PBEsol run on Cu1 Mo1 Pd2 [Fmmm] (remark: doubtful: it relaxed to a cell whose proportions differ from the given one's by over 8%) finished: formation energy = 0.02 eV per atom
rev-vdW-DF2 run on Hf4 O4 S3 Te1 [Amm2] finished: formation energy = -2.58 eV per atom
r²SCAN+D4 run on In5 S9 Sb1 [P31m] (remark: doubtful: it includes the strain energy of another functional's geometry) finished: formation energy = -0.74 eV per atom
AM05 run on Pt7In3 [C2/m] (remark: doubtful: it includes the strain energy of another functional's geometry) finished: formation energy = -0.37 eV per atom
PBEsol run on Cu1 Pd1 Rh6 [C2] finished: formation energy = 0.07 eV per atom
PET-OMAD-S (machine-learned potential) run on Ag12 Cu1 In3 [P4/mmm] finished: formation energy = -0.02 eV per atom
HSE06 run on Cu1 Rh8 [I4/mmm] finished: formation energy = 0.07 eV per atom
PET-OMat-S (machine-learned potential) run on Re7 V1 [P4/mmm] finished: formation energy = 0.12 eV per atom
r²SCAN+rVV10 run on Hf2Sn3S4Se6 [P3m1] (remark: doubtful: it includes the strain energy of another functional's geometry) finished: formation energy = -0.97 eV per atom
r2SCAN run on Pd8Sn2Bi [C2/m] finished: formation energy = -0.39 eV per atom
r²SCAN+D3(BJ) run on Ga4 S1 Se3 [P3m1] finished: formation energy = -0.71 eV per atom
LDA run on Au6 Ti1 Y1 [Pmm2] (remark: doubtful: it includes the strain energy of another functional's geometry) finished: formation energy = -0.56 eV per atom
r2SCAN run on F6 K2 Li1 [P-62m] finished: formation energy = -1.73 eV per atom
rev-vdW-DF2 run on Au3PdSn3 [R-3] (remark: doubtful: it includes the strain energy of another functional's geometry) finished: formation energy = -0.16 eV per atom
PET-OMat-S (machine-learned potential) run on MoCoIrGe [F-43m] finished: formation energy = -0.03 eV per atom
PET-OMat-S (machine-learned potential) run on Cu5 V1 [Cmmm] finished: formation energy = 0.14 eV per atom
r2SCAN run on In4SiC4 [P63mc] finished: formation energy = 0.78 eV per atom
r²SCAN+D3(BJ) run on C4H9NO2S [P-1] (remark: doubtful: the cell isn't fully relaxed) finished: formation energy = -0.44 eV per atom
r2SCAN run on Y2Ni2O7 [Fd-3m] finished: formation energy = -2.29 eV per atom
r²SCAN+rVV10 run on C7 Ge2 Si3 [Amm2] finished: formation energy = 0.96 eV per atom
HSE06 run on Ge4 H8 N2 S2 [C2/c] (remark: doubtful: it includes the strain energy of another functional's geometry) finished: formation energy = 0.09 eV per atom
r2SCAN run on V2Pd3Zn [P4/mmm] finished: formation energy = -0.31 eV per atom
HSE06 run on Hf4 Ir1 Zn3 [Pmmm] finished: formation energy = -0.40 eV per atom
HSE06 run on Al1 Ti3 [P63/mmc] finished: formation energy = -0.30 eV per atom; vs measured: formation enthalpy -100 kJ/mol
HSE06 run on Co3 Ge4 Ni1 [C2/m] finished: formation energy = -0.02 eV per atom
HSE06 run on Ba4 Br5 Sb1 [C2/m] finished: formation energy = -2.17 eV per atom
SCAN run on SrBi2NbO6 [R3] finished: formation energy = -2.06 eV per atom
r2SCAN run on Nb3ZrSi2Sn2 [P-6m2] finished: formation energy = -0.35 eV per atom
r2SCAN run on Al1 Ga2 In1 P4 [I-4] finished: formation energy = -0.53 eV per atom
PBEsol run on Mg1 S4 Zn3 [Cmmm] finished: formation energy = -0.77 eV per atom
PET-OMat-S+D3(BJ) (machine-learned potential) run on Br4 Cl2 Cs2 Te1 [I4/mmm] finished: formation energy = -1.48 eV per atom
BEEF-vdW run on As4 Au1 Fe1 [P2/m] finished: formation energy = -0.02 eV per atom